Simulation summary

Crystal & Space group & Case & experiment & Method & Result \\
\hline
B$_2$NP & P$\bar{4}$m2 & -1.2% (110) biaxial strain & - & PBEsol & computed band gap 0.91 eV \\
WRuAl2 & I4/mmm & - & - & r2SCAN+rVV10 & density of states within about 0.2 eV of the Fermi level 0.657 states/eV per atom; mean Fermi velocity 5.668 10⁵ m/s \\
TiTaMnNi & F$\bar{4}$3m & +0.5% (001) biaxial strain & - & PBEsol & lowest optical phonon at the zone centre (negative if imaginary) 172.3 cm⁻¹ \\
Mg$_6$ZnSn & Amm2 & - & - & r2SCAN+SOC & volume 21.4 Å³ per atom \\
alpha-LiGaO$_2$ & - & - & LiGaO2 (Pna21): volume 10.75 Å³/atom (diffraction) & HSE06 & volume 8.8 Å³ per atom \\
ordered Sn$_{0.5}$Ge$_{0.5}$ & C2/m & - & - & HSEsol & volume 27.9 Å³ per atom \\
Na3Ag2AuF6 & C2/m & +1.6% biaxial strain in the (001) plane & - & r2SCAN & longest distance from Ag to its first shell of neighbours 2.071 Å; strain normal to the (001) plane -0.745 % \\
Cd2ZnSeTe2 & P3m1 & - & - & revTPSS & hole mass (harmonic mean over directions) 0.203 m_e \\